Calculations on ordered Mg₀.₂₅Zn₀.₇₅S in P4̄3m ((001) in-plane biaxial strain of -4.5%, no out-of-plane cell relaxation) with HSE06 yield a calculated lowest direct band-gap energy E_dir of 3.968 eV. Measurements on Mg0.25Zn0.75S (alloy, P63mc) find a band gap of 3.95 eV (film, 300 K, optical transmission).
With PBEsol+SOC, we obtain for AuAlS₂ in I4̄2d a calculated lowest direct band-gap energy E_dir of 0.618 eV.